Calculated properties

We ran PBE on SrCdAlSi2 (space group P3m1) and found that its mean atomic volume is 24.3 A^3/atom.
In experiments on SnTe (Fm-3m), the volume is 31.55 Å³/atom (diffraction). We ran PBEsol on rock-salt SnTe (space group Fm-3m) and found that its mean atomic volume is 31.1 A^3/atom.
We ran PBEsol on Ni2Pd3PtSi3 (space group Amm2) and found that its mean atomic volume is 13.0 A^3/atom.
We ran PET-OMat-S (machine-learned potential) on CuNiCo (space group P3m1) and found that its mean atomic volume is 11.1 A^3/atom.
We ran PET-OMat-S (machine-learned potential) on ZnSiN2 (space group R3m) and found that its mean atomic volume is 10.8 A^3/atom.
When AlMn2B2 (Cmmm) is measured, the volume is 9.35 Å³/atom (diffraction). When AlMn2B2 MAB phase (space group Cmmm) is calculated with SevenNet-l3i5 (machine-learned potential), the mean atomic volume is 9.1 A^3/atom.
We ran PET-OMat-S (machine-learned potential) on Rh2CoNiTi2Al2 (space group Cmmm) and found that its mean atomic volume is 13.6 A^3/atom.
We ran PBEsol on W2InLiO6 (space group Fm-3m) and found that its mean atomic volume is 12.0 A^3/atom.
When Ge2N2O (Cmc21) is measured, the volume is 13.68 Å³/atom (diffraction). We ran PBE on Ge2N2O (space group Imm2) and found that its mean atomic volume is 14.2 A^3/atom.
When VWTiHfO8 (space group Pm) is calculated with MACE-MPA-0 (machine-learned potential), the mean atomic volume is 19.2 A^3/atom.
As measured, Ag3Mg (Pm-3m) has a volume of 17.34 Å³/atom (diffraction). We ran PET-OMAD-S (machine-learned potential) on L12 Ag3Mg and found that its mean atomic volume is 16.9 A^3/atom.
We ran r2SCAN on Ga6In6As2PSb9 (space group P1) and found that its mean atomic volume is 30.1 A^3/atom.
We ran PET-OMat-S (machine-learned potential) on Cd5S3Te2 (space group I-4m2) and found that its mean atomic volume is 29.9 A^3/atom.
We ran PBE on Ga5AlSb6 (space group C222) and found that its mean atomic volume is 30.1 A^3/atom.
When Al4InGaN6 (space group Cm) is calculated with PBEsol, the mean atomic volume is 11.3 A^3/atom.
When AuRbBr3 (C2/m) is measured, the volume is 33.93 Å³/atom (diffraction). We ran PBE on AuRbBr3 (space group C2/m) and found that its mean atomic volume is 36.6 A^3/atom.
We ran SevenNet-l3i5 (machine-learned potential) on MnGaGe (space group P4/nmm) and found that its mean atomic volume is 15.3 A^3/atom.
We ran MACE-MPA-0 (machine-learned potential) on Ta3Si5Ge (space group C2) and found that its mean atomic volume is 14.7 A^3/atom.
When GeHfSiN4 (space group P2_1/m) is calculated with PET-MAD-S 1.6+D3(BJ) (machine-learned potential), the mean atomic volume is 12.8 A^3/atom.
When ScTaS6 (space group Pm) is calculated with r²SCAN+D3(BJ), the mean atomic volume is 19.4 A^3/atom.
Experiment gives GaTe (C2/m) a volume of 29.94 Å³/atom (diffraction). We ran MACE-MPA-0 (machine-learned potential) on GaTe (space group I4/mcm) and found that its mean atomic volume is 28.7 A^3/atom.
When Cd3SeS2 (space group Imm2) is calculated with Stillinger-Weber (force field), the mean atomic volume is 25.8 A^3/atom.
We ran PBEsol on GeSi5 (space group Pm) and found that its mean atomic volume is 20.4 A^3/atom.
When LiS (space group P6_3/mmc) is calculated with MACE-MPA-0 (machine-learned potential), the mean atomic volume is 16.4 A^3/atom.
When Ga3AsSb2 (space group Cmc2_1) is calculated with r2SCAN, the mean atomic volume is 26.7 A^3/atom.
When CdBe3S2Te2 (space group R3m) is calculated with PBE, the mean atomic volume is 21.4 A^3/atom.
When GaInAl3As5 (space group Pm) is calculated with PBEsol, the mean atomic volume is 23.8 A^3/atom.
We ran PBEsol on VWN2 (space group Imm2) and found that its mean atomic volume is 9.3 A^3/atom.
We ran r2SCAN on ZrHfSrBaO6 (space group F-43m) and found that its mean atomic volume is 14.4 A^3/atom.
When MgNa2S2 (space group P-4m2) is calculated with PBEsol+D3(BJ), the mean atomic volume is 23.7 A^3/atom.
We ran MACE-MPA-0 (machine-learned potential) on VCo2NiSi2 (space group Pmn21) and found that its mean atomic volume is 11.5 A^3/atom.
We ran PET-OMat-S (machine-learned potential) on W3VO8 (space group Cm) (remark: doubtful: it relaxed to a cell whose proportions differ from the given one's by over 8%) and found that its mean atomic volume is 14.1 A^3/atom.